First-principles data

| crystal | space group | case | method | result | measured |
|---|---|---|---|---|---|
| antiperovskite Li3OBr | Pm-3m | - | DFT (r2SCAN) | ρ 3.14 g/cc; E_hull (compound itself excluded from the hull) 40 meV atom⁻¹; crystal binding energy relative to isolated atoms 3.63 eV atom⁻¹ | - |
| MgAg6Sn | Fm-3m | - | r2SCAN, from the optical spectrum | conduction-electron plasma energy 7.06 eV | - |
| Li2FeInO4 | Pm | - | r2SCAN+U | ΔHf -1.92 eV atom⁻¹ | - |
| LaCo2H6 | Cmmm | - | DFT (r2SCAN) | ΔHf -0.36 eV atom⁻¹ | - |
| Sr2GeC3H2 | R-3m | - | phonons alone in r2SCAN, at 300 K | electron λ_mfp (300 K, r2SCAN) 14.8 nm | - |
| RbPd2As2 | C2/m | - | r2SCAN+rVV10 | net magnetic moment μ 0.00 Bohr magnetons per atom | - |
| CsCl-type CuBe | - | - | isotropic Eliashberg theory in r2SCAN | isotropic Eliashberg Tc (r2SCAN) 0.0 K | - |
| ThAuSi | P-6m2 | - | phonons alone in PBEsol, at 300 K | electronic mean free path ℓ at T = 300 K 2.1 nm | - |
| BaRuP | P4/nmm | - | DFT (r2SCAN) | spectral width of the hyperbolic region 0.00 eV; chroma 10; lightness index L* 66; red–green coordinate a* 10; CIE b* 0.00; smallest eigenvalue of the plasma frequency tensor 1.78 eV | - |
| Ruddlesden-Popper Ba2SnO4 | I4/mmm | - | r2SCAN+rVV10 | net magnetic moment μ 0.00 Bohr magnetons per atom | - |
| Ba2Hg | I4/mmm | - | anisotropic Eliashberg theory in PBEsol | Tc (aniso. Eliashberg) 0.3 K | - |
| BaSrSn2P2 | P4mm | - | DFT (r2SCAN) | volume 30.8 Å^3/atom | - |
| ThSb2 | P4/nmm | - | r2SCAN+rVV10 | net magnetic moment μ 0.00 Bohr magnetons per atom | - |
| HfTiTcB2 | Pmc21 | - | phonons alone in r2SCAN, at 300 K | electron λ_mfp (300 K, r2SCAN) 16.8 nm | - |
| Cs2TlBiBr6 | P4/m | - | r2SCAN+rVV10 | calculated electronic band gap 0.00 eV | - |
| SrCoSi | P4/nmm | - | DFT (r2SCAN) | electrical resistivity of a square nanowire 8 nm wide at 300 K (r2SCAN) 27.8 μΩ·cm | - |
| NbSeBr | R3m | - | r2SCAN+D4 | avg. intralayer electron eff. mass 0.90 m0 | - |
| Sb2SiS2F6 | C2 | - | hybrid DFT (HSE06) | calculated electronic band gap 3.17 eV | - |
| ordered K0.5Na0.5H | R-3m | - | the Bethe-Salpeter equation (on r2SCAN's bands) | BSE binding energy of the lowest singlet exciton 1.106 eV; energy separation from S1 to the first bright excitonic state 0.000 meV; energy of the first non-dark singlet exciton relative to the lowest singlet 0.000 meV; total oscillator strength f_tot of the first bright exciton 11.23 per nm³; oscillator strength of the first bright exciton along its strongest polarization direction 16.8 per nm³; exciton singlet–triplet splitting 387.0 meV | - |
| LiZnGa | P3m1 | - | DFT-PBEsol | net magnetic moment μ 0.00 Bohr magnetons per atom | - |
| CaAu | Cmcm | - | r2SCAN+rVV10 | transport spin polarisation Pt (negative for minority spin) 0.0 %; rms group velocity of electrons at the Fermi energy 5.98 10⁵ m/s; ωp,min over all directions 4.05 eV; resistivity–mean free path product 13.8 10⁻¹⁶ Ω m²; ρλ figure of merit along the optimum axis 9.9 10⁻¹⁶ Ω m²; resistivity scaling figure of merit ρ0 × λ (worst axis) 19.3 10⁻¹⁶ Ω m² | - |
| Li3Pd4Pb | I4/mmm | - | DFT (r2SCAN) | ρ 9.21 g/cc; E_hull (compound itself excluded from the hull) -10 meV atom⁻¹; crystal binding energy relative to isolated atoms 3.43 eV atom⁻¹; DOS at the Fermi level 0.21 per eV per atom | - |
| AgBiI4 | P2/m | - | r2SCAN+D4 | closest approach in energy of the top valence band to the next lower band around the VBM 0.41 eV; smallest principal effective mass of holes 0.66 m0; effective hole mass mh* along the direction of largest mass 13.02 m0; separation ΔE between the top valence band and the next lower band at the hole band edge 0.46 eV; avg. intralayer electron eff. mass 0.35 m0 | - |
| Ag2PbMgSe4 | I-4 | - | r2SCAN+rVV10 | ρ 5.71 g/cc; E_hull (compound itself excluded from the hull) 126 meV atom⁻¹; crystal binding energy relative to isolated atoms 3.22 eV atom⁻¹ | - |
| α-HfNBr | - | - | DFT (r2SCAN) | high-frequency relative permittivity 4.92 | - |
| LiBF4 | Pnma | window: 50 320 | DFT (r2SCAN) | frequency of the highest optical mode at q = 0 neglecting LO–TO splitting 1154 1/cm | - |
| K2P2O5F2 | C2/c | - | r2SCAN+rVV10 | total (electronic + ionic) dielectric constant 4.3 | - |
| NaBa(CO3)F | P-6m2 | - | hybrid DFT (HSE06) | calculated electronic band gap 5.38 eV | - |
| ScTiTaO6 | P42nm | - | hybrid DFT (HSE06) | calculated electronic band gap 3.93 eV | - |
| PbV2O6 | P-3 | - | r2SCAN+rVV10 | net magnetic moment μ 0.00 Bohr magnetons per atom | - |
| Ca(SCN)2 | P21/c | - | DFT (r2SCAN) | volume 19.8 Å^3/atom | Ca(SCN)2 (C2/c): volume 17.37 Å³/atom (diffraction) |
| Ra3Pd2Ag3Tl | P-62m | - | DFT (r2SCAN) | volume 29.2 Å^3/atom | - |